yttrium hypocarbide in R-3m, No. 166, -2% (0001) biaxial strain
functional: PBEsol
cell parameter a: 3.491 Å
lattice constant c: 18.42 Å
density ρ: 4.865 g/cm3
average distance from each atom to its closest neighbor: 2.426 Å
smallest first-neighbour distance of yttrium: 2.426 Å
longest Y–X distance (X = first-shell neighbor): 2.426 Å
measured: unstrained Y2C (R-3m): a = 3.625, c = 17.964 Å (diffraction)